formula & symmetry & system & functional & result & observed \\
\hline
MnCoSb$_{6}$ & #12 & - & PBEsol & calculated band gap 0.00 eV & - \\
LiCrF3 & P213 & - & MACE-MPA-0 (machine-learned potential) & frequency of the lowest Γ-point optical mode (negative values denote imaginary frequencies) -231.1 cm^-1 & - \\
ReB$_{4}$ (rhenium tetraboride) & #71 & - & PBE & lattice parameter along the a axis 2.994 Å; unit-cell edge length b 4.948 Å; lattice parameter c 5.682 Å; crystallographic density D$_{x}$ 9.052 g/cm³; mean distance to the closest neighbouring atom 1.846 Å; shortest Re–neighbor distance in the first coordination shell 2.182 Å & - \\
LaCuOSe (lanthanum copper oxyselenide) & #129 & -1% (001) biaxial strain & PET-OMAD-S (machine-learned potential) & V/N 17.4 Å³/atom & unstrained LaCuOSe (P4/nmm): volume = 18.19 Å³/atom (diffraction) \\